GeSiO4 [C2], (100) surface, 4.2 Å film / HSE06@PBE / calculated smallest direct gap 6.258 eV
SiO2 [C222_1] / HSE06@PBE / calculated smallest direct gap 7.517 eV [experiment: SiO2 (P42/mnm): optical gap = 8.75 eV (single crystal, 290 K, optical absorption threshold)]
beta-Y2Si2O7 (110), 16.3 Å slab / PBE0@PBE / calculated smallest direct gap 6.662 eV
Hg2P3Cl [C2/c], (001) surface, 11.2 Å film / HSE06@PBE / calculated smallest direct gap 0.628 eV